{"formula": "Ba₃Zr₂TiO₉", "sg": "P4/mmm", "case": "uniaxial [110] strain of +0.5%", "xc": "GGA-PBEsol", "average volume per atom [Å³ per atom]": 14.0}
{"formula": "CoF₂", "sg": "P4₂/mnm", "case": "(001) in-plane biaxial strain of -1.5%", "xc": "GGA-PBEsol", "average volume per atom [Å³ per atom]": 11.2, "experimental value": "unstrained CoF2 (P42/mnm): volume = 11.68 Å³/atom (diffraction)"}
{"formula": "Y2Sc3AlN6", "sg": "P3m1", "case": "+1.5% biaxial strain in the (0001) plane, other dimensions held", "xc": "LDA", "strain energy E_s [meV/atom]": 7.826, "half-trace of the in-plane stress tensor (compression negative) [GPa]": 7.310}
{"formula": "MgMoO₄", "sg": "Cmcm", "xc": "GGA-PBEsol", "bulk modulus B [GPa]": 62}
{"formula": "ordered Sn₀.₅Ge₀.₅Te", "sg": "Cm", "xc": "MACE-MPA-0 (machine-learned potential)", "average volume per atom [Å³ per atom]": 30.9}
{"formula": "ordered MoS₁.₅Se₀.₅", "case": "2D sheet", "xc": "GGA-PBE", "mean 2D Young's modulus [N/m]": 121.3}
{"formula": "ordered Zn₀.₅Hg₀.₅S₀.₇₅Se₀.₂₅", "sg": "Pmm2", "case": "uniaxial [100] strain of +1.6%", "xc": "Stillinger-Weber (force field)", "average volume per atom [Å³ per atom]": 23.3}
{"formula": "MgSnP2", "sg": "R3m", "xc": "PET-MAD-S 1.6 (machine-learned potential)", "ΔH_f [eV/atom]": -0.34}
{"formula": "Ba₂OTe", "sg": "R3̄m", "case": "(112̄0) in-plane biaxial strain of -0.75%", "xc": "HSE06@PBE", "theoretical band gap [eV]": 1.69, "experimental value": "unstrained Ba2OTe (P4/nmm): optical gap = 3.0 eV (approximate value)"}
{"formula": "NbVMo₂S₈", "sg": "P6̄m2", "xc": "LDA", "total magnetic moment per atom [μ_B/atom]": 0.02}
{"formula": "In₆AlN₂As₅", "sg": "Cm", "xc": "PET-OMat-S (machine-learned potential)", "remark": "without LO-TO splitting", "highest-frequency Γ mode without LO–TO splitting [cm^-1]": 470}
{"formula": "Ni₉Pt₂Mn", "sg": "P4/mmm", "xc": "LDA", "total magnetic moment per atom [μ_B/atom]": 0.80}
{"formula": "AsSbSeTe₂", "case": "2D sheet", "xc": "HSE", "theoretical band gap [eV]": 1.01}
{"formula": "FeRu", "sg": "P4/mmm", "xc": "GGA-PBEsol", "remark": "doubtful", "a-axis length [Å]": 2.570, "unit-cell edge length c [Å]": 3.546, "mass per unit volume [g/cm^3]": 11.13, "nearest-neighbor distance averaged over all atoms [Å]": 2.539, "minimum first-shell coordination distance d_min of Fe [Å]": 2.539, "maximum distance from Fe to its first-shell neighbors [Å]": 2.570}
{"formula": "MgLa₂S₄", "sg": "Fd3̄m", "case": "P = 1.5 GPa", "xc": "GGA-PBEsol", "a-axis length [Å]": 11.43, "mass per unit volume [g/cm^3]": 3.825, "nearest-neighbor distance averaged over all atoms [Å]": 2.600, "minimum first-shell coordination distance d_min of La [Å]": 2.843, "maximum distance from La to its first-shell neighbors [Å]": 2.843, "volume strain ε_V [%]": -2.443}
{"formula": "rock-salt AlAs", "case": "(001) in-plane biaxial strain of -3%", "xc": "GGA-PBEsol", "theoretical band gap [eV]": 0.00, "experimental value": "unstrained AlAs (F-43m): band gap = 2.16 eV (298 K)"}
{"formula": "Li₂PdI₆", "sg": "I4/mmm", "xc": "HSE03", "theoretical band gap [eV]": 0.48}
{"formula": "NbW₂Mo₃S₆Se₆", "sg": "P6̄2m", "case": "uniaxial [0001] strain of +3%", "xc": "rev-vdW-DF2", "mean ε_trans [%]": -0.120}
{"formula": "Li", "sg": "Fm-3m", "case": "+3% biaxial strain in the (111) plane", "xc": "PET-MAD-S 1.6 (machine-learned potential)", "strain energy E_s [meV/atom]": 3.811, "half-trace of the in-plane stress tensor (compression negative) [GPa]": 0.929}
{"formula": "CoIr", "sg": "R3̄m", "case": "in the CoFe lattice", "xc": "LDA", "remark": "doubtful", "total magnetic moment per atom [μ_B/atom]": 0.36}
{"formula": "Bi", "sg": "Im3̄m", "xc": "SCAN", "average volume per atom [Å³ per atom]": 30.3, "experimental value": "Bi (R-3m): volume = 35.39 Å³/atom (diffraction)"}
{"formula": "ordered Ni₂Ge₀.₇₅Si₀.₂₅", "sg": "Pmm2", "xc": "r²SCAN", "maximum distance from Ge to its first-shell neighbors [Å]": 2.630}
{"formula": "ordered In₀.₇₅Ga₀.₂₅Se₀.₇₅S₀.₂₅", "sg": "P3m1", "case": "(0001) in-plane biaxial strain of -1.6%", "xc": "r²SCAN+D3(BJ)", "theoretical band gap [eV]": 1.13}
{"formula": "TiWO₅", "sg": "Pm", "case": "P = 7.5 GPa", "xc": "HSE", "theoretical band gap [eV]": 2.34}
{"formula": "CrTiWN3", "sg": "P3m1", "xc": "PET-OMat-S (machine-learned potential)", "elastic stiffness constant C44 [GPa]": 103.8, "polycrystalline Poisson's ratio ν (Hill average)": 0.348, "speed of sound (longitudinal, polycrystalline) [km s⁻¹]": 6.476, "transverse sound velocity v_t of the polycrystalline aggregate [km s⁻¹]": 3.124, "elastic Debye temperature θ_D [K]": 493.3}
{"formula": "2H-SiC", "case": "from an initial WZ structure", "xc": "LDA", "average volume per atom [Å³ per atom]": 10.3, "experimental value": "volume = 10.34 Å³/atom (diffraction)"}
{"formula": "Li₂MgPb", "sg": "P6₃/mmc", "xc": "GGA-PBE", "ΔH_f [eV/atom]": -0.24}
{"formula": "BiMn₂SbO₆", "sg": "Cm", "xc": "vdW-DF", "mean density of states in a window of roughly ±0.2 eV centred on E_F [states/eV per atom]": 0.141, "near-E_F spin polarization [%]": 100, "maximum local spin moment [μ_B]": 3.763}
{"formula": "Nb₅N₆", "sg": "P6₃/mcm", "xc": "LDA", "remark": "doubtful: it includes the strain energy of another functional's geometry", "ΔH_f [eV/atom]": -1.74}
{"formula": "HgZnSnS₄", "sg": "I4̄", "case": "under uniaxial strain of -4.5% in the [110] direction, other dimensions fixed", "xc": "GGA-PBEsol", "nearest-neighbor distance averaged over all atoms [Å]": 2.357, "minimum first-shell coordination distance d_min of Sn [Å]": 2.411, "maximum distance from Sn to its first-shell neighbors [Å]": 2.413}
{"formula": "AlN", "xc": "GW (G₀W₀@PBE)", "theoretical band gap [eV]": 5.53, "experimental value": "band gap = 6.2 eV (wurtzite, 300 K, direct)"}
{"formula": "LiNbS3", "sg": "R-3", "xc": "GGA-PBEsol", "a-axis length [Å]": 6.144, "unit-cell edge length c [Å]": 17.33, "mass per unit volume [g/cm^3]": 3.446, "nearest-neighbor distance averaged over all atoms [Å]": 2.368, "minimum first-shell coordination distance d_min of S [Å]": 2.332, "maximum distance from S to its first-shell neighbors [Å]": 2.592}